Calculated properties

When HfSnS4 in Imma is calculated with MS2, the calculated largest gap near EF is 0.733 eV and the calculated HOMO-LUMO gap is 0.733 eV.
When AlMo5PtTi in Pmm2, No. 25 is calculated with DFT-PBEsol (remark: doubtful: the average over energy may be far from the value at the Fermi level itself, and can even change the other way), the electronic DOS in a window of about ±0.4 eV centered on the Fermi energy is 0.947 states/eV per atom.
We ran EAM (force field) on CoFe2Ni4Pt5 in P1, No. 1 and found that its bulk modulus is 199 GPa.
When a (11-20) film of GdPtP (about 10 Å thick) is calculated with DFT-HSE06, the workfunction is 4.01 eV.
When the neutral Va_Sc defect in Ga3Pt3Sc in R-3, No. 148 (28 atoms per supercell, pure elements as reference) is calculated with DFT-r2SCAN, the formation energy is 3.16 eV.
In experiments on Pb2Pd (I4/mcm), the volume is 22.95 Å³/atom (diffraction). When Pb2Pd in I4/mcm, No. 140 is calculated with MACE-MPA-0 (machine-learned potential), the volume is 24.3 Å^3/atom.
We ran DFT-PBEsol on the neutral Va_Ag defect (site 2 of 3) in Ag3AuIn2Ni6 in P3m1, No. 156 (36 atoms per supercell, pure elements as reference) and found that its formation energy is 1.39 eV.
We ran r²SCAN+rVV10 on the (010) facet of Hf2N4NbV in Cm, No. 8 (7.8 Å thick film) and found that its electronic DOS in a window of about ±0.2 eV centered on the Fermi energy is 0.404 states/eV per atom.
When the In_Hg defect in HgS3TeZn3 in Cm, No. 8 (substituted fraction x = 1/4) is calculated with DFT-r2SCAN (remark: doubtful: two programs disagree under PBEsol), the lattice constant a is 14.88 Å.
When Sn substituting for Al (site 1 of 3) in RhCo5Al6 in P4/mmm (1 in 24) is calculated with DFT (LDA), the electronic DOS in a window of about ±0.4 eV centered on the Fermi energy is 0.508 states/eV per atom, the total spin magnetic moment of the cell is 0.009 μ_B and the largest single-site spin moment (m_max) is 0.004 μ_B.
When the (110) facet of AgZnZr4 in P4/mmm, No. 123 (4.6 Å thick film) is calculated with DFT-PBEsol, the surface energy is 1.74 J m-2.
We ran DFT-HSE06 on Cu4FeSe4 in I-42m, No. 121 and found that its net spin moment is 0.44 Bohr magnetons per atom.
We ran DFT-PBEsol on the neutral Va_Ti defect in NbSi2TiY2 in P-4m2, No. 115 (24 atoms per supercell, pure elements as reference) and found that its formation energy is 3.07 eV.
We ran DFT-HSE06 on the neutral Va_Se defect (next to 1 Mo and 2 Ti) in a sheet of MoSe8Ti2Zr (24-atom supercell) and found that its electronic DOS in a window of about ±0.4 eV centered on the Fermi energy is 0.092 states/eV per atom, its DOS spin polarization near EF is 18.13 %, its total spin magnetic moment of the cell is 6 μ_B and its largest single-site spin moment (m_max) is 2.108 μ_B.
We ran MS-PBEl on a (101) film of Au2In (about 9 Å thick) and found that its workfunction is 4.53 eV.
When S2Se2SnV in Pm, No. 6 is calculated with PBEsol+SOC, the electronic DOS in a window of about ±0.4 eV centered on the Fermi energy is 0.545 states/eV per atom, the largest single-site spin moment (m_max) is 0.956 μ_B and the magnitude of the largest atomic orbital magnetic moment is 0.021 μ_B.